Calculated properties

As measured, UAl3 (Pm-3m) has a Debye temperature of 378 K (calorimetric, compacted powder, from low-temperature T^3 term, adiabatic calorimetry). At the r2SCAN level, L12 uranium trialuminide (remark: metallic, and in good metals electrons carry most of the heat) shows a B/G of 1.28, a longitudinal wave velocity of 5.17 km s⁻¹, a speed of sound (transverse waves) of 3.20 km s⁻¹, an average sound velocity of 3.53 km s⁻¹, a Debye characteristic temperature of 389 K and a κph,min of 0.88 W/(m·K).

At the r2SCAN+rVV10 shifted to the HSE06 gap level, monoclinic BiIBr4 in C2/c shows a photon energy hν at the 1 per micron onset of direct absorption of 3.07 eV, a calculated blueshift of the absorption onset from the bandgap of 0.38 eV, a photon energy hν at the 10 per micron onset of direct absorption of 3.66 eV, a direct absorption coefficient at 589 nm of 0.00 per μm and an ideal solar cell efficiency η (thickness L = 0.5 μm, direct absorption) of 3.6 %.

At the r2SCAN+rVV10 level, triclinic C4H6N2O4 in P-1 shows an elastic constant C44 of 9.2 GPa, an elastic constant C55 of 17.8 GPa, an elastic constant C66 of 12.5 GPa, an elastic constant C14 of -1.6 GPa, an elastic constant C15 of -18.4 GPa and an elastic constant C16 of 2.9 GPa.

At the r2SCAN level, cubic Y-Zn-Ga compound Y2ZnGa in Fm-3m shows a volume-specific absorption cross-section σ_abs/V of a small sphere in H₂O (400–700 nm) of 12 μm²/μm³ and a volume-specific absorption cross-section σ_abs/V of a small sphere in H₂O (700–1350 nm) of 3.6 μm²/μm³.

According to r2SCAN+U, trigonal strontium tantalum vanadium oxide (Sr3Ta2VO9) in P-3m1 has a shear modulus of elasticity of 97.4 GPa, an elastic modulus of 243 GPa, a Poisson's ratio ν of 0.25, a ρ of 7.03 g/cm^3, a bulk modulus under hydrostatic loading of 160 GPa and an elastic anisotropy index Aᵁ of 0.21.

At the r2SCAN level, Ba5Eu in Cmmm shows a plasma frequency of 1.68 eV, an rms electron group velocity at EF of 2.95 ×10⁵ m/s, a product of resistivity and mean free path of 56.2 ×10⁻¹⁶ Ω m², an ωp,min of 1.27 eV, a Drude plasma energy (maximum over directions) of 2.00 eV and a product of bulk resistivity and mean free path (ρ0λ) along the optimal axis of 38.4 ×10⁻¹⁶ Ω m².

At the r2SCAN level, monoclinic lithium copper neptunium selenide (Li2Cu2NpSe4) in C2/m shows an occupation n_3d per Cu atom of 9.7, an occupied Cu 3d band center relative to the valence band maximum of -2.27 eV, an occupation n_6d per Np atom of 2.4, an occupation n_5f per Np atom of 4.0, an occupied Np 5f band center relative to the valence band maximum of -1.27 eV and an occupation n_4p per Se atom of 4.8.

At the HSE06 level, C9H9BrO3 in P21 shows a calculated smallest direct gap of 4.80 eV and a calculated energy gap including spin-orbit interaction of 4.60 eV.

According to r2SCAN, rhombohedral Mg-Cu-In compound Mg2Cu9In in R-3m has a mean atomic volume of 13.9 Å³/atom.

At the r2SCAN level, monoclinic AgGaSeS in Cc shows a B/G of 3.26, a longitudinal wave velocity of 4.06 km s⁻¹, a speed of sound (transverse waves) of 1.90 km s⁻¹, an average sound velocity of 2.13 km s⁻¹, a Debye characteristic temperature of 223 K and a κph,min of 0.54 W/(m·K).

According to r2SCAN, cubic Ba-Ca-Cu compound Ba3CaCu in Pm-3m has a first-neighbor distance r(Ba–Cu) of 3.19 angstrom and a first-neighbor distance r(Ba–Ca) of 4.51 angstrom.

Measurements on LuFe4Ge2 (ZrFe4Si2-type, P42/mnm) find a bulk modulus of 160 GPa (high-pressure powder x-ray diffraction). According to r2SCAN, orthorhombic lutetium iron germanide (LuFe4Ge2) in Pnnm has a shear modulus of elasticity of 65.6 GPa, an elastic modulus of 168 GPa, a Poisson's ratio ν of 0.28, a ρ of 8.82 g/cm^3, a bulk modulus under hydrostatic loading of 124 GPa and an elastic anisotropy index Aᵁ of 0.72.

According to r2SCAN+rVV10, C16H17N3O4 in P-1 has a mh* (12° from b) of 0.79 m_0 and a hole effective mass at 12° from the normal to the ab plane of 6.5 m_0.

According to r2SCAN+rVV10, rhombohedral cesium actinium sulfide (CsAcS2) in R-3m has an in-plane electron effective mass m*ab of 0.53 m_0 and a me* along c of 0.58 m_0.

At the HSE06 level, C10H14Cl2CoN2O2 in P-1 shows a calculated smallest direct gap of 4.34 eV.

At the r2SCAN+rVV10 level, monoclinic Ba6BiPo2I3 in C2/m shows a density of states at the Fermi level with spin-orbit coupling of 0.38 per eV per atom.

At the r2SCAN level, tetragonal lanthanum platinum aluminum silicide (La2Pt4Al3Si) in P-4m2 shows an occupation n_5d per La atom of 2.1, a normalized first moment of the occupied La 5d projected density of states about EF of -2.72 eV, an occupation n_4f per La atom of 0.2, a normalized first moment of the occupied La 4f projected density of states about EF of -2.14 eV, an occupation n_5d per Pt atom of 9.0 and a normalized first moment of the occupied Pt 5d projected density of states about EF of -3.90 eV.

According to r2SCAN, triclinic titanium palladium nitride (Ti6PdN) in P-1 has an elastic constant C11 of 244 GPa, an elastic constant C12 of 79.1 GPa, an elastic constant C13 of 85.6 GPa, an elastic constant C22 of 238 GPa, an elastic constant C23 of 95.1 GPa and an elastic constant C33 of 245 GPa.

Measurements on CsCdCl3 (P63/mmc) find an optical gap of 4.75 eV (optical absorption). According to HSE06, cubic cesium cadmium chloride has a calculated smallest direct gap of 3.83 eV and a calculated energy gap including spin-orbit interaction of 3.17 eV.

According to r2SCAN, LaAm2N3 in C2/m has a volume magnetization μ0M of 1.41 T and a spin polarization at EF of 98 %.

According to r2SCAN, TiIrZn in Cmcm has an ε2^inter(3 eV) of 20 and an ε2^inter(5 eV) of 11.

According to r2SCAN+rVV10, C5H3CuN5O2 in C2/c has an occupation n_2p per N atom of 3.2, an occupied N 2p band center relative to the valence band maximum of -5.61 eV, an occupation n_1s per H atom of 0.6 and an occupied H 1s band center relative to the valence band maximum of -6.97 eV.

At the r2SCAN level, tetragonal magnesium iron germanide (MgFeGe) in P4/nmm shows an ε2^inter(3 eV) of 13 and an ε2^inter(5 eV) of 8.3.

According to HSE06, Ba4SiBr4 in C2/m has a calculated smallest direct gap of 1.08 eV and a calculated energy gap including spin-orbit interaction of 1.01 eV.